DFT results

zinc metatitanate (space group Cmc2₁) by PET-MAD-S 1.6 (machine-learned potential) -> B0 166 GPa
ordered Ta₀.₂Nb₀.₈N (space group P-6m2) by HSE06 -> B0 357 GPa
delafossite copper aluminum oxide (space group R-3m), +2% biaxial strain in the (10-10) plane by r2SCAN -> volume 10 Å3/atom [measured: unstrained CuAlO2 (R-3m): volume 10.04 Å³/atom (diffraction)]
L12 VPd₃, +1.5% uniaxial strain along [111] by MEAM (force field) (remark: not the ground state; without LO-TO splitting) -> highest optical phonon frequency at Γ 258 cm⁻¹
CoPd5 (space group Cmmm) by HSE06 -> ΔEf -0.3 eV/atom
CsRbLiRhBr₆ (space group P3m1), -1.5% biaxial strain in the (11-20) plane by r2SCAN -> static dielectric constant 7
Nb5Sn (space group Cmmm) by r2SCAN -> average DOS within approximately ±0.2 eV of the Fermi level 0.799 states/eV per atom, free-carrier plasma energy averaged over all directions 3.887 eV, (ρλ)_avg over directions 12.82 10⁻¹⁶ Ω m²
AlGaSe₅ (space group I-4) by HSE06 -> calculated band gap 2.4 eV
ordered Ca₂Mg₀.₅Zn₀.₅O₃ (space group C2/m) by PBEsol -> volume 12 Å3/atom
TiSe2 (space group Pbcn), -0.8% biaxial strain in the (001) plane by HSE06 -> calculated smallest direct gap 0.554 eV [measured: TiSe2 (P-3c1): band gap 0.09 eV (film, 3 layers, 10 K, ARPES)]
NbIrZn (space group P-62m) by SG4 -> volume 15 Å3/atom
phosphorus trifluoride (space group Ama2), at 1.5 GPa by HSE06+D3(BJ) -> calculated smallest direct gap 7.411 eV
Sr₂RuGa (space group R3m), +1.5% biaxial strain in the (0001) plane, other dimensions held by PET-MAD-S 1.6 (machine-learned potential) -> minimum optical phonon frequency ω_min at the Γ point (imaginary modes negative) 77.14 cm⁻¹
ScAl₄Sb₅ (space group I-4) by LDA -> volume 30 Å3/atom
Sr₂ThLi₂Se₅ (space group C2/m) by r2SCAN -> static dielectric constant 15
HfCd (space group P4/nmm), on the lattice of HfAg by LDA -> average DOS within approximately ±0.2 eV of the Fermi level 0.774 states/eV per atom, Fermi velocity averaged over the Fermi surface 3.688 10⁵ m/s
Y₃PtAg₂ (space group P4/mmm) by WC -> average DOS within approximately ±0.4 eV of the Fermi level 0.735 states/eV per atom
Sr₂MnO₂F₂ (space group I4/mmm) by MACE-MPA-0 (machine-learned potential) (remark: not the ground state; doubtful: it relaxed to a cell whose proportions differ from the given one's by over 8%) -> second-order elastic constant C44 28.84 GPa, Poisson's ratio (Hill) 0.270, speed of sound (longitudinal, polycrystalline) 5.156 km s⁻¹, shear sound speed (polycrystalline) 2.893 km s⁻¹, Debye temperature derived from elastic moduli 383.4 K
HfRhNiCu (space group Pmmm), +1.6% biaxial strain in the (001) plane by HSE06 -> average DOS within approximately ±0.2 eV of the Fermi level 0.223 states/eV per atom, Fermi velocity averaged over the Fermi surface 3.627 10⁵ m/s, average of the two in-plane principal stresses (tension taken as positive) 4.390 GPa
BaCa₂MgSi₂O₈ (space group P-3) by mTASK -> calculated smallest direct gap 8.237 eV
ScNbGa (space group P4/nmm) by PBEsol -> free-carrier plasma energy averaged over all directions 3.842 eV, basal-plane Drude plasma energy ħω_p 4.534 eV, Drude ħω_p (c-axis component) 1.781 eV, (ρλ)_avg over directions 16.92 10⁻¹⁶ Ω m², ab-plane ρ × λ 12.88 10⁻¹⁶ Ω m², bulk resistivity × MFP, c direction 45.26 10⁻¹⁶ Ω m²
MoNi6In (space group P4/mmm) by PBEsol (remark: without LO-TO splitting) -> highest optical phonon frequency at Γ 277 cm⁻¹
gadolinium pyrosilicate (space group C2/m), at 20 GPa by r2SCAN -> volume 12 Å3/atom [measured: Gd2Si2O7 (P-1) at ambient pressure: volume 12.29 Å³/atom (diffraction)]
ordered InP₀.₈Sb₀.₂ (space group Imm2), -1.2% biaxial strain in the (100) plane by r2SCAN -> strain energy per atom 3.052 meV/atom, average of the two in-plane principal stresses (tension taken as positive) -1.502 GPa
LiAlTe₂O₈ (space group C2/m) by r2SCAN+D3(BJ) -> static dielectric constant 9
KAlS₃ (space group Cmc2₁) by PBEsol -> ρ 2.347 g/cc, mean nearest-neighbour distance 2.440 Å, lattice constant a 7.721 Å, lattice constant b 9.438 Å, unit-cell parameter c 6.301 Å, mean Al-site bond distance (CN = 2) 2.301 Å
ordered MoS₁.₂Se₀.₈ (space group Cm) by r2SCAN+D3(BJ) -> hole effective mass (harmonic mean over directions) 0.807 mₑ
In2Al3As3P2 (space group R3m) by PET-OMat-S (machine-learned potential) -> shear modulus (VRH average) 35.70 GPa, VRH Young's modulus 90.29 GPa, second-order elastic constant C11 118.4 GPa, second-order elastic constant C12 41.11 GPa, second-order elastic constant C13 32.28 GPa, second-order elastic constant C33 127.0 GPa
YWO₄ (space group Cmmm), on the lattice of ScWO4 by r2SCAN -> mean nearest-neighbour distance 1.945 Å, mean Y-site bond distance (CN = 6) 2.133 Å
ordered Sn₀.₅Ge₀.₅ (space group P3m1) by GFN1-xTB (tight binding) -> volume 28 Å3/atom
TiNb₂V₂N₅ (space group P3m1) by PBEsol -> minimum optical phonon frequency ω_min at the Γ point (imaginary modes negative) 116.8 cm⁻¹, phonon resistivity ρph perpendicular to c at T = 300 K 28.48 μΩ-cm, c-axis resistivity due to electron-phonon scattering at 300 K 112.2 μΩ-cm, dimensionless electron–phonon coupling λel-ph 0.226, mean free path le of conduction electrons at 300 K 8.861 nm
Zr₂PtPdAl₂ (space group P-6m2), on the lattice of Zr2PtPdGa2 by LDA -> average DOS within approximately ±0.2 eV of the Fermi level 0.604 states/eV per atom